Compound; Space group; expt.; Functional; Volume [Å³/atom]
Ag1 Hg1 Pd2 Te2; P4mm; -; r²SCAN+rVV10; 21.2
SrAcCrO4; I4mm; -; r²SCAN+U; 13.9
CsCd4Sb3; Cmcm; -; r²SCAN+rVV10; 31.5
H1 I1 O1 Pb1; C2/m; H1 I1 O1 Pb1 (Pnma): volume = 21.56 Å³/atom (diffraction); r2SCAN meta-GGA; 22.2
Cr2 F12 K4 Sc1; Fdd2; -; r²SCANh; 14.9
Al1 La2 Mn1 O6; P21/c; -; r²SCAN+U; 11.5
Al2 Li1 Na1 Se4; I-4; -; HSEsol; 24.6
Pu4Ru3Hg2; P-3m1; -; DFT (PBE); 21.2
Ge1 Ni1 Pr1; Pnma; -; DFT (PBE); 19.7
F7 Na1 Y2; Cmc21; -; DFT (PBE); 14.6
Cl9 Cs3 In2; R-3c; volume = 30.47 Å³/atom (diffraction); r²SCAN+rVV10; 29.7
Cr1 O5 S1; C2/c; -; r²SCAN+rVV10; 11.2
As2 Ge1 Zn1; Pm; As2 Ge1 Zn1 (I-42d): volume = 22.40 Å³/atom (diffraction); rev-vdW-DF2; 23.0
Na1 Ru1 Sb1; P4/nmm; -; r2SCAN meta-GGA; 22.3
Mo1 Nb1 O4; C2/m; -; r²SCAN+D4; 11.3
Al2 Ca1 La2 Mg1; Amm2; -; r2SCAN meta-GGA; 30.8
Cl1 Cr2 Cu1 S3; R-3m; -; DFT (PBE); 18.0
NaCuAl2Te4; I-4; -; HSEsol; 29.9
Fe1 Ge1 Nb4; P4/mcc; -; r2SCAN meta-GGA; 16.6
Cd(OH)2; P-3m1; Cd(OH)2 (Cm): volume = 9.85 Å³/atom (diffraction); r²SCAN+D4; 9.8
C2 O4 Sn1; C2/c; -; DFT (PBE); 17.1
Y2MgGeO6; Pmc21; -; r2SCAN meta-GGA; 12.5
CuBe3; P3m1; -; DFT (PBE); 8.8
Co2 Fe1 V1; Fm-3m; -; r2SCAN meta-GGA; 11.7